monoclinic Al3InP2Sb2 (Cm, monoclinic) was studied in DFT-PBE, where its mean atomic volume equals 26.5 Å^3/atom.

orthorhombic TiNbGe4 (F222, orthorhombic) was studied in MACE-MPA-0 (machine-learned potential), where its mean atomic volume equals 16.2 Å^3/atom.

orthorhombic AuPb4 (Ccce, orthorhombic) was studied in PET-MAD-S 1.6 (machine-learned potential), where its mean atomic volume equals 29.6 Å^3/atom.

ilmenite nickel titanium trioxide was studied in DFT-PBE, where its mean atomic volume equals 10.2 Å^3/atom. Measurements on NiTiO3 (R-3) find a volume of 10.11 Å³/atom (diffraction).

In3Ga5P6AsSb (Cm) was studied in AM05, where its mean atomic volume equals 23.9 Å^3/atom.

hexagonal ThAg2 (P6/mmm, hexagonal) was studied in DFT (r2SCAN), where its mean atomic volume equals 22.9 Å^3/atom. Experiment gives it a volume of 22.65 Å³/atom (diffraction).

rhombohedral ordered In0.2Ga0.8Sb (R3m, rhombohedral) was studied in PET-OMat-S (machine-learned potential), where its mean atomic volume equals 31.3 Å^3/atom.

SrSn2Pb (P4/mmm) was studied in WC, where its mean atomic volume equals 29.1 Å^3/atom.

W2Mo5 (C2/m) was studied in PET-OMAD-S (machine-learned potential), where its mean atomic volume equals 15.4 Å^3/atom.

Within DFT-PBE, KSbS2 (C2/c) is found to have a mean atomic volume of 31.1 Å^3/atom.

Within DFT (r2SCAN), orthorhombic Sn3WO8 (Immm, orthorhombic) is found to have a mean atomic volume of 12.1 Å^3/atom.

Within DFT-PBE, orthorhombic silicon(IV) oxide (C2221, orthorhombic) is found to have a mean atomic volume of 15.7 Å^3/atom. In the lab, it shows a volume of 15.08 Å³/atom (diffraction).

monoclinic Pt6CoPdSi8 (Pm, monoclinic) was studied in DFT (r2SCAN), where its mean atomic volume equals 14.6 Å^3/atom.

wurtzite zinc monoselenide was studied in DFT-PBE, where its mean atomic volume equals 23.6 Å^3/atom. As measured, ZnSe (P63mc) has a volume of 22.39 Å³/atom (diffraction).

Within SevenNet-0 (machine-learned potential), δ-Al3Ni2 (P-3m1) is found to have a mean atomic volume of 13.8 Å^3/atom.

Within MACE-MPA-0+D3(BJ) (machine-learned potential), monoclinic ordered Ge0.5Si0.5P (Cm, monoclinic) is found to have a mean atomic volume of 20.0 Å^3/atom.

Within PET-OMat-S (machine-learned potential), IrCo3 (P-6m2) is found to have a mean atomic volume of 12.1 Å^3/atom.

Within MACE-MPA-0 (machine-learned potential), monoclinic lutetium orthoniobate (P2/c, monoclinic) is found to have a mean atomic volume of 12.1 Å^3/atom.

rock-salt cadmium(II) selenide was studied in optB88-vdW, where its mean atomic volume equals 24.0 Å^3/atom. Experiment gives CdSe (P63mc) a volume of 28.05 Å³/atom (diffraction).

Ga2Al4P3Sb3 (Pm) was studied in PBE+D3(BJ), where its mean atomic volume equals 24.3 Å^3/atom.

trigonal Li2AlGa2As (P3m1, trigonal) was studied in SevenNet-l3i5 (machine-learned potential), where its mean atomic volume equals 18.2 Å^3/atom.

Within DFT-PBE, GaAlAsSb (P3m1) is found to have a mean atomic volume of 27.0 Å^3/atom.

rhombohedral KAgHN (R3m, rhombohedral) was studied in DFT-PBE, where its mean atomic volume equals 17.3 Å^3/atom.

Within vdW-DF-C09, Sn5GeSi2 (Cm) is found to have a mean atomic volume of 30.0 Å^3/atom.